Calculated properties

[HSE] SnTe (tin monotelluride) (#160): calculated minimum vertical gap between the valence and conduction bands = 0.49 eV, calculated Eg (with SOC) = 0.36 eV; vs expt.: SnTe (rock salt, Fm-3m): band gap 0.18 eV; SnTe (rock-salt, Fm-3m): band gap 0.3 eV (0 K, direct)
[an estimate of Ce³⁺'s light (r2SCAN+U ΔSCF and a learned potential's force constants)] SrLaGa3O7 (#35): estimated Stokes shift of the Ce³⁺ emission = 0.31 eV, estimated FWHM of each of the two Ce³⁺ emission bands at 300 K = 227 meV
[PBEsol ΔSCF, scaled to measurement] Ba4Mg(CN2)4F2 (#14): estimated lowest 4f→5d absorption energy of Ce³⁺ = 3.88 eV
[r2SCAN+rVV10] half-Heusler HfCoBi (F-43m): cell volume per atom = 19.2 Å^3/atom